{"formula": "SnSi3O8", "sg": "Pmmm", "case": "under biaxial strain of +2% in the (001) plane", "xc": "DFT-PBEsol", "lattice parameter a [angstrom]": 2.872, "b lattice parameter [angstrom]": 6.282, "c-axis length [angstrom]": 6.184, "calculated density [g/cm3]": 4.925, "average nearest-neighbor distance [angstrom]": 1.834, "shortest bond length from Si to its first coordination sphere [angstrom]": 1.753}
{"formula": "SrFeCo4O7", "sg": "Cmc21", "xc": "PBE+U", "lattice parameter a [angstrom]": 6.209, "b lattice parameter [angstrom]": 10.51, "c-axis length [angstrom]": 9.907}
{"formula": "TaNb3N4", "sg": "C2/m", "case": "at 2.5 GPa", "xc": "DFT-r2SCAN", "lattice parameter a [angstrom]": 10.30, "b lattice parameter [angstrom]": 3.089, "c-axis length [angstrom]": 5.461, "calculated density [g/cm3]": 9.992, "average nearest-neighbor distance [angstrom]": 2.148, "shortest bond length from Nb to its first coordination sphere [angstrom]": 2.194}
{"formula": "MgHfFe2Pt2", "sg": "Imm2", "case": "under biaxial strain of -1% in the (001) plane", "xc": "DFT-PBE", "lattice parameter a [angstrom]": 4.781, "b lattice parameter [angstrom]": 5.325, "c-axis length [angstrom]": 7.349, "calculated density [g/cm3]": 12.51, "average nearest-neighbor distance [angstrom]": 2.605, "shortest bond length from Pt to its first coordination sphere [angstrom]": 2.561}
{"formula": "α-TiO", "case": "under biaxial strain of -1% in the (001) plane", "xc": "DFT-PBE", "lattice parameter a [angstrom]": 9.239, "b lattice parameter [angstrom]": 4.126, "c-axis length [angstrom]": 5.889, "calculated density [g/cm3]": 4.947, "average nearest-neighbor distance [angstrom]": 2.038, "shortest bond length from O to its first coordination sphere [angstrom]": 1.997, "lab value": "TiO (C2/m): a = 9.34 Å (diffraction, on the paper's own axes); unstrained TiO (α, monoclinic, C2/m): density 4.93 g/cm³ (theoretical density)"}
{"formula": "Zn2Hg2S3Se", "sg": "Pmm2", "case": "under uniaxial strain of -1.6% in the [100] direction", "xc": "DFT-PBE", "lattice parameter a [angstrom]": 4.012, "b lattice parameter [angstrom]": 8.101, "c-axis length [angstrom]": 5.924, "calculated density [g/cm3]": 6.098, "average nearest-neighbor distance [angstrom]": 2.443, "shortest bond length from Se to its first coordination sphere [angstrom]": 2.467}
{"formula": "Al3Ta3N8", "sg": "P-6", "case": "at 10 GPa", "xc": "DFT (LDA)", "lattice parameter a [angstrom]": 8.053, "c-axis length [angstrom]": 3.213, "calculated density [g/cm3]": 6.771, "average nearest-neighbor distance [angstrom]": 1.839, "shortest bond length from Ta to its first coordination sphere [angstrom]": 1.863, "maximum first-shell Ta–neighbour separation r_max [angstrom]": 1.951}
{"formula": "BaSrTi2O6", "sg": "Cm", "case": "under uniaxial strain of +1% in the [100] direction", "xc": "DFT-PBEsol", "lattice parameter a [angstrom]": 5.650, "b lattice parameter [angstrom]": 5.592, "c-axis length [angstrom]": 7.839, "calculated density [g/cm3]": 5.587, "average nearest-neighbor distance [angstrom]": 2.057, "shortest bond length from Sr to its first coordination sphere [angstrom]": 2.673}
{"formula": "VCoNiSi6", "sg": "I4mm", "case": "under biaxial strain of +1% in the (001) plane", "xc": "DFT-PBE", "lattice parameter a [angstrom]": 3.660, "c-axis length [angstrom]": 18.65, "calculated density [g/cm3]": 4.481, "average nearest-neighbor distance [angstrom]": 2.344, "shortest bond length from Ni to its first coordination sphere [angstrom]": 2.340, "maximum first-shell Ni–neighbour separation r_max [angstrom]": 2.351}
{"formula": "VSnSe4", "sg": "P-3m1", "case": "under biaxial strain of -3.6% in the (0001) plane", "xc": "PBE+D3(BJ)", "lattice parameter a [angstrom]": 3.517, "c-axis length [angstrom]": 12.10, "calculated density [g/cm3]": 6.220, "average nearest-neighbor distance [angstrom]": 2.585, "shortest bond length from Se to its first coordination sphere [angstrom]": 2.520, "maximum first-shell Se–neighbour separation r_max [angstrom]": 2.650}
{"formula": "NiCuAl2", "sg": "P4/mmm", "case": "under biaxial strain of -3% in the (110) plane", "xc": "DFT-PBE", "lattice parameter a [angstrom]": 2.901, "c-axis length [angstrom]": 5.796, "calculated density [g/cm3]": 6.007, "average nearest-neighbor distance [angstrom]": 2.451, "shortest bond length from Cu to its first coordination sphere [angstrom]": 2.505, "maximum first-shell Cu–neighbour separation r_max [angstrom]": 2.901}
{"formula": "Cu2H2OS", "sg": "Pm", "case": "-0.8% uniaxial strain along [010]", "xc": "DFT-PBE", "lattice parameter a [angstrom]": 4.295, "b lattice parameter [angstrom]": 3.730, "calculated density [g/cm3]": 4.133, "average nearest-neighbor distance [angstrom]": 1.485, "shortest bond length from Cu to its first coordination sphere [angstrom]": 2.001, "maximum first-shell Cu–neighbour separation r_max [angstrom]": 2.602}
{"formula": "VNbO4", "sg": "Cmmm", "case": "under uniaxial strain of +2% in the [010] direction", "xc": "DFT-PBE", "lattice parameter a [angstrom]": 6.630, "b lattice parameter [angstrom]": 6.865, "c-axis length [angstrom]": 2.981, "calculated density [g/cm3]": 5.088, "average nearest-neighbor distance [angstrom]": 1.999, "shortest bond length from V to its first coordination sphere [angstrom]": 1.981}
{"formula": "BaSnN2C2S2Cl2", "sg": "Pm", "case": "under biaxial strain of +1.6% in the (001) plane", "xc": "DFT-PBEsol", "lattice parameter a [angstrom]": 5.871, "b lattice parameter [angstrom]": 4.411, "c-axis length [angstrom]": 8.436, "calculated density [g/cm3]": 3.421, "average nearest-neighbor distance [angstrom]": 1.906, "shortest bond length from Sn to its first coordination sphere [angstrom]": 2.605}
{"formula": "W2MoO9", "sg": "Cmmm", "xc": "DFT-PBE", "lattice parameter a [angstrom]": 7.460, "b lattice parameter [angstrom]": 12.89, "c-axis length [angstrom]": 3.829, "calculated density [g/cm3]": 5.480, "average nearest-neighbor distance [angstrom]": 1.915, "shortest bond length from W to its first coordination sphere [angstrom]": 1.915}
{"formula": "Ni", "sg": "Fm-3m", "case": "+1.5% biaxial strain in the (111) plane", "xc": "DFT-PBEsol", "lattice parameter a [angstrom]": 3.486, "calculated density [g/cm3]": 9.210, "average nearest-neighbor distance [angstrom]": 2.445, "shortest bond length from Ni to its first coordination sphere [angstrom]": 2.445, "maximum first-shell Ni–neighbour separation r_max [angstrom]": 2.484, "out-of-plane strain normal to (111) [%]": -0.923, "lab value": "unstrained Ni (Fm-3m): a = 3.52 Å, density 8.91 g/cm³ (300 K, bulk)"}
{"formula": "LaCoIn4", "sg": "Cmcm", "xc": "DFT-PBE", "lattice parameter a [angstrom]": 4.529, "b lattice parameter [angstrom]": 17.13, "c-axis length [angstrom]": 7.238}
{"formula": "In2PAs", "sg": "R3m", "xc": "DFT-PBE", "lattice parameter a [angstrom]": 4.293, "c-axis length [angstrom]": 21.05, "calculated density [g/cm3]": 4.976, "average nearest-neighbor distance [angstrom]": 2.607}
{"formula": "MnFeCoPd", "sg": "Amm2", "case": "-1.5% biaxial strain in the (001) plane", "xc": "DFT-PBE", "lattice parameter a [angstrom]": 4.117, "b lattice parameter [angstrom]": 5.901, "c-axis length [angstrom]": 8.576, "calculated density [g/cm3]": 8.803, "average nearest-neighbor distance [angstrom]": 2.492, "shortest bond length from Mn to its first coordination sphere [angstrom]": 2.491}
{"formula": "GeSbSe", "sg": "Pnna", "case": "under biaxial strain of +0.75% in the (001) plane", "xc": "PBE+D3(BJ)", "lattice parameter a [angstrom]": 5.418, "b lattice parameter [angstrom]": 10.87, "c-axis length [angstrom]": 11.79, "calculated density [g/cm3]": 5.232, "average nearest-neighbor distance [angstrom]": 2.494, "shortest bond length from Se to its first coordination sphere [angstrom]": 2.401}
{"formula": "CuSbS2", "sg": "R3m", "case": "at 2 GPa", "xc": "DFT-r2SCAN", "lattice parameter a [angstrom]": 3.655, "c-axis length [angstrom]": 21.88, "calculated density [g/cm3]": 4.909, "average nearest-neighbor distance [angstrom]": 2.336, "shortest bond length from Sb to its first coordination sphere [angstrom]": 2.709, "maximum first-shell Sb–neighbour separation r_max [angstrom]": 2.745, "lab value": "CuSbS2 (chalcostibite, Pnma) at ambient pressure: density 4.95 g/cm³"}
{"formula": "Y2Al5BN8", "sg": "P3m1", "case": "at 9 GPa", "xc": "DFT-PBE", "lattice parameter a [angstrom]": 3.173, "c-axis length [angstrom]": 20.60, "calculated density [g/cm3]": 4.029, "average nearest-neighbor distance [angstrom]": 1.856}
{"formula": "γ-Nb4N3", "sg": "I4/mmm", "case": "under biaxial strain of +1% in the (001) plane", "xc": "DFT-PBEsol", "lattice parameter a [angstrom]": 4.396, "c-axis length [angstrom]": 8.533, "calculated density [g/cm3]": 8.332, "average nearest-neighbor distance [angstrom]": 2.144, "shortest bond length from Nb to its first coordination sphere [angstrom]": 2.133, "maximum first-shell Nb–neighbour separation r_max [angstrom]": 2.198, "lab value": "unstrained Nb4N3 (γ, I4/mmm): a = 4.386, c = 8.683 Å; unstrained NbN0.75 (alloy, tetragonal, I4/mmm): density 8.32 g/cm³ (300 K, 42.9 at.% N)"}
{"formula": "Pb6S5Se", "sg": "P-3m1", "xc": "DFT-PBEsol", "lattice parameter a [angstrom]": 4.195, "c-axis length [angstrom]": 20.57, "calculated density [g/cm3]": 7.851, "average nearest-neighbor distance [angstrom]": 2.960}